Benchmark for downeyite (SeO2)

Lattice constant a. Calculations give 8.327 Å with r2SCAN+D4, 8.431 Å with r2SCANh, 8.289 Å with vdW-DF-cx, 8.395 Å with revPBE+D3, 8.782 Å with DFT (PBE), 8.353 Å with DFT (PBEsol), 8.412 Å with PBE+D3, 8.441 Å with r2SCAN meta-GGA, 8.593 Å with HSE06 hybrid DFT, 9.549 Å with RPBE, 8.329 Å with r2SCAN+D3, 8.587 Å with PBE0, 8.068 Å with DFT-LDA and 8.378 Å with rVV10. Measurements give 8.353 Å (tetragonal), 8.35 Å (selenolite, 299 K, X-ray diffraction) and 8.362 Å (286 K, diffraction).

Volume. Calculations give 15.01 Å³/atom with r2SCANh, 13.54 Å³/atom with DFT-LDA, 14.77 Å³/atom with DFT (PBEsol), 14.71 Å³/atom with rev-vdW-DF2, 14.58 Å³/atom with vdW-DF3-opt2, 15.63 Å³/atom with HSE06 hybrid DFT, 15.17 Å³/atom with r2SCAN meta-GGA, 14.84 Å³/atom with MACE-MPA-0+D3(BJ) (machine-learned potential), 15.05 Å³/atom with PET-OMat-S+D3(BJ) (machine-learned potential), 14.66 Å³/atom with r2SCAN+D3, 15.6 Å³/atom with PBE0, 16.54 Å³/atom with PET-OMat (a learned potential that was trained on PBE), at its own relaxed structure and not DFT's, 16.75 Å³/atom with DFT (PBE) and 15.15 Å³/atom with PBE+D3. Measurements give 14.58 Å³/atom (139 K, diffraction) and 14.65 Å³/atom (173 K, diffraction).

Density. Calculations give 4.24 g/cm³ with r2SCAN+rVV10, 4.05 g/cm³ with r2SCAN meta-GGA, 4.27 g/cm³ with HSE06+D3 and 4.189 g/cm³ with r2SCAN+D3(BJ). Experiment gives 4.161 g/cm³ (downeyite, X-ray), 4.16 g/cm³ (selenolite, calculated from X-ray cell), 4.162 g/cm³ (selenolite) and 4.15 g/cm³ (downeyite).